Calculated properties

At the EAM (force field) level, Ag7Ni (C2/m) (remark: without LO-TO splitting) shows a highest optical phonon frequency at Γ of 190 cm^-1.
At the MACE-MPA-0 (machine-learned potential) level, Al5Co3GeRu3 (Cmm2) shows a volume of 12.7 Å^3/atom.
According to LDA, cubic Br3CsPb (-0.5% [110] uniaxial strain) has a volume of 38.8 Å^3/atom. As measured, unstrained Br3CsPb (Pm-3m) has a volume of 40.45 Å³/atom (diffraction).
At the HSE12s level, BCo2 (I4/mcm) (at p = 5 GPa) (remark: doubtful: the cell isn't fully relaxed) shows a magnetic moment per atom of 1.25 μB per atom. Experiment gives BCo2 (I4/mcm) a net moment of 0.54 μB/atom (at a low temperature, by magnetometry, on a single crystal).
At the PET-OMAD-S (machine-learned potential) level, Cl6MgTi (P3) shows a volume of 23.3 Å^3/atom.
At the r2SCAN level, Ag5LaSe4 (C2/m) (under biaxial strain of +0.8% in the (100) plane) shows a lattice parameter a of 8.562 Å, a unit-cell parameter b of 14.50 Å, a unit-cell parameter c of 4.438 Å, a density of 6.668 g/cm³, a mean distance to the closest neighbouring atom of 2.686 Å and a shortest La nearest-neighbour distance of 3.011 Å.
At the PBEsol level, Ge8Pd3Pt3 (Pm) (75% unlike-species pairs, Pm ordering) shows a DOS near EF (about ±0.4 eV) of 0.354 states/eV per atom and a total energy with respect to the P2/m configuration with 100% unlike-atom pairs of -1.523 meV per atom.
According to PET-OMAD-S (machine-learned potential), Al2Be8CoIr (P-4m2) (+1% strain along the [100] axis, no transverse cell relaxation) has an E(ε) − E(0) of 0.958 meV per atom and a uniaxial normal stress (compression negative) of 3.294 GPa.